Computed values

At the r²SCAN+rVV10 level, a 2D slab of 3R-MoSe2 [R3m, no. 160] (number of layers: 4) shows a directional harmonic mean hole mass ⟨1/mh*⟩⁻¹ of 0.956 m₀.
At the AM05 level, Bi3SbI12 [R3] shows a directional harmonic mean hole mass ⟨1/mh*⟩⁻¹ of 1.716 m₀.
At the r²SCAN+rVV10 level, CrPS4 [C2/m] shows a directional harmonic mean hole mass ⟨1/mh*⟩⁻¹ of 1.091 m₀ and a largest on-site spin moment of 2.969 Bohr magnetons. Experiment gives it an ordered moment of 2.8 μB (for Cr, 3 K, neutron powder diffraction).
According to DFT-PBE, ZnMgF4 [Cmmm, no. 65] (remark: doubtful) has a directional harmonic mean hole mass ⟨1/mh*⟩⁻¹ of 2.829 m₀.
According to DFT-PBEsol, GaAlY4N6 [R3, no. 146] has a directional harmonic mean hole mass ⟨1/mh*⟩⁻¹ of 0.932 m₀ and an energy relative to the composition-weighted average of Y2AlN3 and Y2GaN3 in their R3 forms of 3.908 meV atom⁻¹.
At the PBE+D3(BJ) level, GaF3 [Pm-3m, no. 221] (remark: doubtful) shows a directional harmonic mean hole mass ⟨1/mh*⟩⁻¹ of 3.034 m₀.
At the revTPSS level, Ga4In4As3P5 [Amm2, no. 38] shows a directional harmonic mean hole mass ⟨1/mh*⟩⁻¹ of 0.124 m₀.
At the DFT-PBEsol level, BiSeBr [Pnma] (remark: doubtful) shows a directional harmonic mean hole mass ⟨1/mh*⟩⁻¹ of 1.176 m₀.
At the DFT (LDA) level, Ca6Ge2SO [C2/m, no. 12] shows a directional harmonic mean hole mass ⟨1/mh*⟩⁻¹ of 0.162 m₀, a Hill shear modulus of 23.53 GPa, a VRH-averaged elastic modulus E of 61.51 GPa, a ν_VRH of 0.307, a polycrystalline longitudinal elastic wave velocity vl of 5.233 km/s and a shear sound speed (polycrystalline) of 2.760 km/s.
According to DFT-PBEsol, NbPb2ScO6 [Amm2, no. 38] has a directional harmonic mean hole mass ⟨1/mh*⟩⁻¹ of 0.570 m₀.
According to PBE+D3, AlInS3 [R3c, no. 161] has a directional harmonic mean hole mass ⟨1/mh*⟩⁻¹ of 0.672 m₀.
At the DFT-r2SCAN level, a sheet of CrOCl [Pmmn] (3 layers) shows a directional harmonic mean hole mass ⟨1/mh*⟩⁻¹ of 0.858 m₀ and a largest on-site spin moment of 2.910 Bohr magnetons.
At the rSCAN level, CaPbS2 [R-3m] shows a directional harmonic mean hole mass ⟨1/mh*⟩⁻¹ of 0.326 m₀.
According to rev-vdW-DF2, TaCu3Se3S [R3m, no. 160] has a directional harmonic mean hole mass ⟨1/mh*⟩⁻¹ of 0.616 m₀.
At the DFT (LDA) level, a 2D slab of PbO [Pmn2_1, no. 31] (number of layers: 4) shows a directional harmonic mean hole mass ⟨1/mh*⟩⁻¹ of 2.296 m₀.
At the DFT-PBE level, MgGeO3 [R32, no. 155] (remark: doubtful) shows a directional harmonic mean hole mass ⟨1/mh*⟩⁻¹ of 2.503 m₀.
According to DFT-PBEsol, Al4GeO8 [C2/m, no. 12] has a directional harmonic mean hole mass ⟨1/mh*⟩⁻¹ of 4.093 m₀.
At the DFT (LDA) level, a sheet of γ-GaSe [R3m] (1 layer) shows a directional harmonic mean hole mass ⟨1/mh*⟩⁻¹ of 2.636 m₀.
At the DFT-PBE level, a 2D slab of Mo3WS8 [Cm, no. 8] (number of layers: 2) shows a directional harmonic mean hole mass ⟨1/mh*⟩⁻¹ of 1.014 m₀.
At the WC level, 3C-GaP shows a directional harmonic mean hole mass ⟨1/mh*⟩⁻¹ of 0.202 m₀. Experimentally, GaP (F-43m) has a hole mass of 0.5 m_e (298 K).
According to DFT-PBEsol, Li2GeSe2S [Cc, no. 9] (remark: doubtful) has a directional harmonic mean hole mass ⟨1/mh*⟩⁻¹ of 1.246 m₀.
At the DFT-PBEsol level, InAl2ScO6 [Cm, no. 8] (remark: doubtful) shows a directional harmonic mean hole mass ⟨1/mh*⟩⁻¹ of 1.763 m₀.
According to DFT-r2SCAN, ZnSiN2 [P3m1, no. 156] has a directional harmonic mean hole mass ⟨1/mh*⟩⁻¹ of 0.743 m₀.
At the r²SCAN+D3(BJ) level, GaTe [R3m, no. 160] shows a directional harmonic mean hole mass ⟨1/mh*⟩⁻¹ of 0.237 m₀. In the lab, GaTe (C2/m) shows a hole mass of 0.6 m_e (single crystal, density-of-states mass from a fit to Hall data).
According to DFT-PBEsol, Mg4ZnCd2O7 [Cm] has a directional harmonic mean hole mass ⟨1/mh*⟩⁻¹ of 1.281 m₀.
According to PBE+D3(BJ), ZnHgIn4S8 [F-43m] has a directional harmonic mean hole mass ⟨1/mh*⟩⁻¹ of 0.942 m₀, a Hill shear modulus of 18.68 GPa, a VRH-averaged elastic modulus E of 51.59 GPa, a highest zone-center phonon frequency of the computed cell of 375.1 cm^-1, an energy relative to the composition-weighted average of ZnIn2S4 and HgIn2S4 in their Fd-3m forms of 7.492 meV atom⁻¹ and a ν_VRH of 0.381.
At the rev-vdW-DF2 level, a 2D slab of ZrHfSe4 [P2/c, no. 13] (number of layers: 2) shows a directional harmonic mean hole mass ⟨1/mh*⟩⁻¹ of 0.177 m₀.
At the revPBE level, BaSrHfTiO6 [Pmmm] shows a directional harmonic mean hole mass ⟨1/mh*⟩⁻¹ of 1.280 m₀.
According to GFN1-xTB (tight binding), SnGeSi10 [Cm, no. 8] has a directional harmonic mean hole mass ⟨1/mh*⟩⁻¹ of 0.253 m₀, a Hill shear modulus of 42.37 GPa, a VRH-averaged elastic modulus E of 108.4 GPa, a highest zone-center phonon frequency of the computed cell of 470.1 cm^-1, a ν_VRH of 0.279 and a theoretical Vickers hardness (Hv, empirical model) of 6.398 GPa.
According to DFT-PBE, Al2YLaO6 [R32, no. 155] (remark: doubtful) has a directional harmonic mean hole mass ⟨1/mh*⟩⁻¹ of 1.014 m₀.
According to LDA+U, Ti2Li4SiGeO10 [P-4m2, no. 115] has a directional harmonic mean hole mass ⟨1/mh*⟩⁻¹ of 1.496 m₀.
According to TPSS, SnHfSi2O8 [Fmm2, no. 42] (remark: doubtful) has a directional harmonic mean hole mass ⟨1/mh*⟩⁻¹ of 2.387 m₀.